Simulation summary

We ran r2SCAN meta-GGA on WMo5N6 (P-3m1) and found that its near-Fermi-level density of states (DOS, window half-width ≈ 0.4 eV) is 0.458 states/eV per atom.
We ran WC on L10 FePd (P4/mmm) (spins ferromagnetic) and found that its near-Fermi-level density of states (DOS, window half-width ≈ 0.4 eV) is 0.736 states/eV per atom, its electron spin polarization in an energy window around E_F is -56.14 % and its maximum site-projected spin moment is 2.902 μB. Experimentally, FePd (P4/mmm) has an ordered moment of 3.01 μB (for Fe, extrapolated from room temperature to 0 K, by neutron diffraction).
We ran vdW-DF-cx on alpha-diniobium carbide (Pnma) (uniaxial [010] strain of -0.8%) and found that its near-Fermi-level density of states (DOS, window half-width ≈ 0.4 eV) is 0.440 states/eV per atom, its elastic strain energy is 0.917 meV per atom and its stress along the uniaxial loading direction (positive for tension) is -2.925 GPa.
We ran revPBE on Au5Pb2O6 (P-31m) and found that its near-Fermi-level density of states (DOS, window half-width ≈ 0.4 eV) is 0.297 states/eV per atom.
When Ti3Nb3Al2C4 (P3m1) is calculated with SCAN, the near-Fermi-level density of states (DOS, window half-width ≈ 0.4 eV) is 0.343 states/eV per atom.
When LiZnC12 (P6/mmm) (-0.8% biaxial strain in the (11-20) plane) is calculated with DFT (PBEsol), the near-Fermi-level density of states (DOS, window half-width ≈ 0.4 eV) is 0.134 states/eV per atom.
We ran DFT (PBE) on BaNi2PAs (P4mm) (ferromagnetic (100) planes stacked antiferromagnetically) (remark: doubtful) and found that its near-Fermi-level density of states (DOS, window half-width ≈ 0.4 eV) is 0.709 states/eV per atom.
We ran DFT (PBEsol) on AlBAs2 (Cm) (+1.5% biaxial strain in the (001) plane, other dimensions held) and found that its near-Fermi-level density of states (DOS, window half-width ≈ 0.4 eV) is 0.166 states/eV per atom, its elastic strain energy is 3.480 meV per atom and its average in-plane normal stress (+ tensile, − compressive) is 1.885 GPa.